At the LDA level, monoclinic Pt2InF8 (#12) shows a computed energy band gap of 0.00 eV.
Experimentally, Na3Sb (P63/mmc) has a volume of 29.48 Å³/atom (diffraction). At the PBEsol level, Na3As-type sodium antimonide shows an atomic volume of 28.8 Å3/atom.